Task: estimate the HSE06 result for the (110) surface of ordered Sr<sub>0.5</sub>Ca<sub>2.5</sub>Mg<sub>2</sub> (P4/mmm, tetragonal) (thickness t = 11.1 Å).
Answer: computed electronic band gap 0.00 eV

Task: estimate the HSE06 result for Ba8Ir4Al3Ga (R3m).
Answer: computed electronic band gap 0.00 eV

Q: What does LDA give for the (11-20) surface of Sr-Ag-Cu compound SrAgCu<sub>2</sub> (R3m, rhombohedral) (thickness t = 8.6 Å)?
A: The computed electronic band gap is 0.00 eV.

In experiments on bulk Mg2Ge (Fm-3m), the band gap is 0.54 eV (polycrystal).
Task: estimate the r2SCAN+SOC result for the (10-10) surface of Mg2Ge (P-62m) (12.3 Å film).
Answer: computed electronic band gap 0.00 eV

Task: estimate the PBEsol+DMFT result for a (001)-oriented slab of Co-Pt compound Co<sub>2</sub>Pt (around 11 Å in thickness).
Answer: computed electronic band gap 0.00 eV

Q: What does HSE06 give for a (100) film of Ti7Nb3 (about 13 Å thick (on the ordered crystal's own axes), with Ta for the outermost Ti)?
A: The computed electronic band gap is 0.00 eV.

Q: What does HSE06 give for the barium uranium manganese sulfide Ba<sub>2</sub>UMnS<sub>6</sub> (Fm-3m, cubic)?
A: The computed electronic band gap is 1.32 eV.

Task: estimate the PBEsol+DMFT result for the Fe-Os-Ru-Al compound FeOs<sub>2</sub>RuAl<sub>8</sub> (Pm, monoclinic).
Answer: computed electronic band gap 0.00 eV